First-principles data

rhombohedral PbSiPAs (No. 160), pressure: 2 GPa / rev-vdW-DF2 / volume per atom: 22.7 Å³ per atom
TiMoCoAl (Pmmm), -1.5% biaxial strain in the (010) plane / r²SCAN+rVV10 / volume per atom: 13.5 Å³ per atom
TiVO4 (I-4m2) / LDA / volume per atom: 10.7 Å³ per atom
tetragonal CaHfCd6 (No. 123), +0.8% uniaxial strain parallel to [100] / PET-OMat-S (machine-learned potential) / volume per atom: 23.2 Å³ per atom
orthorhombic Ta2Mo2Ge3Si5 (No. 38) / r²SCAN / volume per atom: 14.6 Å³ per atom
orthorhombic MgSc2V2Cd (No. 65) / GGA-PBE / volume per atom: 19.5 Å³ per atom
cubic perovskite CsCaF3 (Pm-3m) / GGA-PBEsol / volume per atom: 18.2 Å³ per atom
cubic SrZrO3 (Pm-3m) / MACE-MPA-0 (machine-learned potential) / volume per atom: 14.8 Å³ per atom [measured: SrZrO3 (Pnma): volume 13.79 Å³/atom (diffraction)]
trigonal cadmium(II) selenide (CdSe) (No. 154) / PET-MAD-S 1.6+D3(BJ) (machine-learned potential) / volume per atom: 24.7 Å³ per atom [measured: CdSe (P63mc): volume 28.05 Å³/atom (diffraction)]
hexagonal LiMg2 (No. 194), -1% uniaxial strain parallel to [0001] / GGA-PBE / volume per atom: 21.5 Å³ per atom
Cs2TiF6 (P-3m1), +1.5% biaxial strain in the (0001) plane / PET-OMat-S+D3(BJ) (machine-learned potential) / volume per atom: 19.1 Å³ per atom [measured: unstrained Cs2TiF6 (P-3m1): volume 18.59 Å³/atom (295 K, diffraction)]
monoclinic In2Cd3SnO8 (No. 8) / LDA / volume per atom: 14.0 Å³ per atom
Ga4P3As (Amm2) / GGA-PBE / volume per atom: 21.5 Å³ per atom
rhombohedral germanium(II) telluride, biaxial ε∥ = +0.8%, (11-20) plane / r²SCAN / volume per atom: 28.0 Å³ per atom [measured: unstrained GeTe (Fm-3m): volume 27.16 Å³/atom (diffraction)]
Na2CO3 (C2/m), -0.75% biaxial strain in the (001) plane / PBEsol+D3(BJ) / volume per atom: 10.9 Å³ per atom [measured: unstrained Na2CO3 (C2/m): volume 11.56 Å³/atom (295 K, diffraction)]
monoclinic SnPS3 (No. 7) / r²SCAN+rVV10 / volume per atom: 23.4 Å³ per atom [measured: volume 22.86 Å³/atom (diffraction)]